DFT results

Ga4AsSb3 (Amm2) was studied in PET-MAD-S 1.6 (machine-learned potential), where its volume equals 27.4 Å³/atom. NaScHf2O6 (Pmm2) (at the lattice parameters of NaLuHf2O6) was studied in DFT (PBE) (remark: doubtful), where its CBM effective mass equals 0.89 m₀. Within PET-OMat-S (machine-learned potential), ordered NiGe0.25Si0.75 (Pm) (biaxially strained by +1.2% in the (001) plane) is found to have a volume of 12.6 Å³/atom. Within MACE-MPA-0 (machine-learned potential), Ca3Au8 (Im-3m) (pressurized to 3 GPa) is found to have a volume of 22.0 Å³/atom. TaAl (P4/mmm) (ε = +2% along [001], all other strain components zero) was studied in revPBE (remark: doubtful), where its density of electronic states g(E) within roughly 0.2 eV on either side of the Fermi level equals 0.348 states/eV per atom. chromium(III) phosphide (Fm-3m) was studied in DFT (PBE), where its density of electronic states g(E) within roughly 0.2 eV on either side of the Fermi level equals 0.564 states/eV per atom, its avg. Fermi velocity v_F equals 4.735 10⁵ m/s, its spin polarization near E_F equals 52.56 %, its highest spin moment of any atom equals 2.779 Bohr magnetons and its relative energy vs. the Pnma polymorph equals 364.8 meV atom⁻¹. In the lab, MgGeO3 (Pbca) at ambient pressure shows an optical gap of 5.68 eV (polycrystal, 295 K, diffuse reflectance). Within PBE0@PBE, magnesium metagermanate ilmenite (pressurized to 6 GPa) is found to have a calculated E_gap of 6.83 eV. In the lab, InSb (F-43m) at ambient pressure shows a = 6.479 Å (298 K) and a density of 5.78 g/cm³ (300 K). Within DFT (PBE), zinc-blende InSb (F-43m) (at 2 GPa) is found to have a cell parameter a of 6.534 Å, a D_calc of 5.633 g/cm3, a ⟨d_NN⟩ of 2.829 Å, a d_min(In–first shell) of 2.829 Å, a longest In–neighbour distance in the first coordination sphere of 2.829 Å and a relative change in volume ΔV/V_0 of -4.722 %. When SnO2 (P42/mnm) is measured, the volume is 11.97 Å³/atom (diffraction). Within PET-OMAD-S+D3(BJ) (machine-learned potential), anatase-type tin(IV) oxide is found to have a volume of 13.5 Å³/atom. CoPt2Ni (Cmmm) was studied in DFT (PBEsol), where its cell parameter a equals 5.346 Å, its lattice parameter b equals 7.219 Å, its c-axis length equals 2.671 Å, its D_calc equals 16.36 g/cm3, its ⟨d_NN⟩ equals 2.613 Å and its d_min(Pt–first shell) equals 2.613 Å. tetragonal PbTiO3 (P4mm) (-1.5% uniaxial strain along [001]) was studied in DFT (PBE), where its ⟨ε_⊥⟩ equals 0.284 %. Experiment gives unstrained Fe (Fm-3m) a volume of 11.58 Å³/atom (diffraction). elemental iron (Fm-3m) (biaxially strained by +3% in the (110) plane) was studied in DFT (PBEsol), where its volume equals 10.4 Å³/atom. Experiment gives unstrained NaGdO2 (I41/amd) a volume of 14.28 Å³/atom (diffraction). NaGdO2 (I41/amd) (+3% biaxial strain in the (001) plane) was studied in DFT (PBE), where its volume equals 14.9 Å³/atom. ordered Ga0.5Al0.5N (P3m1) (biaxially strained by -3% in the (0001) plane) was studied in GLLB-SC, where its hole conductivity effective mass (directional harmonic mean) equals 0.712 m₀. Within hybrid DFT (HSE06), lanthanum oxytelluride (I4/mmm) (at the lattice parameters of Gd2O2Te) is found to have a calculated E_gap of 2.84 eV. Within DFT (LDA), Hf2NbMoN4 (P3m1) (biaxially strained by -0.8% in the (0001) plane) is found to have a calculated E_gap of 0.00 eV.